{"compound": "rhombohedral Na6S9Sb2Sr", "space_group": "R-3", "method": "r²SCAN", "theoretical least direct gap [eV]": 1.77}
{"compound": "trigonal MgO6Zn5", "space_group": "P3m1", "method": "HSE06", "theoretical least direct gap [eV]": 2.77}
{"compound": "monoclinic HgNb2O6", "space_group": "C2/m", "method": "HSE06", "theoretical least direct gap [eV]": 4.17}
{"compound": "monoclinic Au2O4Zn", "space_group": "C2/c", "method": "HSE06", "theoretical least direct gap [eV]": 2.84}
{"compound": "tetragonal BaH4KLi", "space_group": "I4mm", "method": "HSE06", "theoretical least direct gap [eV]": 4.41}
{"compound": "monoclinic N2SiSr", "space_group": "P21/c", "experimental value": "optical gap 4.2 eV (roughly, at an unstated temperature)", "method": "r²SCAN", "theoretical least direct gap [eV]": 3.54}
{"compound": "orthorhombic CuKSe3Zr", "space_group": "Cmcm", "experimental value": "band gap 0.9 eV (powder, diffuse reflectance)", "method": "HSE06", "theoretical least direct gap [eV]": 1.02, "density [g/cm³]": 4.84, "energy above competing phases [meV/atom]": -48}
{"compound": "orthorhombic Cl4InKZn", "space_group": "Pnma", "method": "HSE06", "theoretical least direct gap [eV]": 4.76}
{"compound": "cubic CeKNbO6Sr", "space_group": "F-43m", "method": "HSE06", "theoretical least direct gap [eV]": 4.15}
{"compound": "LiAlS2", "space_group": "I-42d", "method": "HSE06", "theoretical least direct gap [eV]": 4.55}
{"compound": "trigonal BiI3", "space_group": "P-31m", "experimental value": "BiI3 (R-3): smallest direct gap 1.96 eV (single crystal, spectroscopic ellipsometry)", "method": "HSE06", "theoretical least direct gap [eV]": 2.88}
{"compound": "monoclinic KO6Te2Y", "space_group": "P21/c", "method": "HSE06", "theoretical least direct gap [eV]": 4.80}
{"compound": "hexagonal CuLa3S7Sn", "space_group": "P63", "method": "r²SCAN", "theoretical least direct gap [eV]": 2.11}
{"compound": "rhombohedral Bi2Na4Sr", "space_group": "R-3m", "method": "HSE06", "theoretical least direct gap [eV]": 0.49}
{"compound": "InBr", "space_group": "Cmcm", "experimental value": "smallest direct gap 2.33 eV (2 K, polarised reflection)", "method": "HSE06", "theoretical least direct gap [eV]": 1.70}
{"compound": "tetragonal F6Mg", "space_group": "I4/mmm", "method": "r²SCAN", "theoretical least direct gap [eV]": 2.34}
{"compound": "K4Ge2SiTe6", "space_group": "P21", "method": "r²SCAN", "theoretical least direct gap [eV]": 1.69}
{"compound": "Pr4O5Se", "space_group": "Pm", "method": "HSE06", "remark": "4f levels left out", "theoretical least direct gap [eV]": 4.38}
{"compound": "orthorhombic LiNaPdSe2", "space_group": "Cmc21", "method": "HSE06", "theoretical least direct gap [eV]": 1.94}
{"compound": "hexagonal AlCsF4", "space_group": "P-62m", "method": "HSE06", "theoretical least direct gap [eV]": 9.38}
{"compound": "tetragonal AlO4P", "space_group": "I-4", "experimental value": "AlO4P (phase not stated): density 2.57 g/cm³ (single crystal)", "method": "HSE06", "theoretical least direct gap [eV]": 7.54, "density [g/cm³]": 2.13, "energy above competing phases [meV/atom]": -104}
{"compound": "monoclinic F2GeIK", "space_group": "P21/m", "method": "HSE06", "theoretical least direct gap [eV]": 3.99}
{"compound": "tetragonal Bi4CsF13", "space_group": "I-4", "method": "HSE06", "theoretical least direct gap [eV]": 6.69}
{"compound": "tetragonal GeO4Zn2", "space_group": "I-42d", "experimental value": "GeO4Zn2 (R-3): band gap 4.68 eV", "method": "HSE06", "theoretical least direct gap [eV]": 3.89}
{"compound": "wolframite-type InO4V", "space_group": "P2/c", "method": "HSE06", "theoretical least direct gap [eV]": 3.05}
{"compound": "Na5TaO5", "space_group": "C2/c", "method": "HSE06", "theoretical least direct gap [eV]": 4.11, "theoretical band gap with spin-orbit coupling [eV]": 4.12}
{"compound": "rhombohedral LiSbTe2", "space_group": "R-3m", "method": "HSE06", "theoretical least direct gap [eV]": 1.19}
{"compound": "orthorhombic As2AuCuNa4", "space_group": "Pmma", "method": "HSE06", "theoretical least direct gap [eV]": 0.84}
{"compound": "cubic CeCs2I6", "space_group": "Fm-3m", "method": "HSE06", "theoretical least direct gap [eV]": 1.84}
{"compound": "InAl3As4", "space_group": "P-43m", "method": "r2SCAN+rVV10", "theoretical least direct gap [eV]": 1.84}
{"compound": "tetragonal O6Pb2TiZr", "space_group": "P4mm", "method": "HSE06", "theoretical least direct gap [eV]": 3.94}
{"compound": "BaSrSnO4", "space_group": "Cmc21", "method": "r²SCAN", "theoretical least direct gap [eV]": 3.51}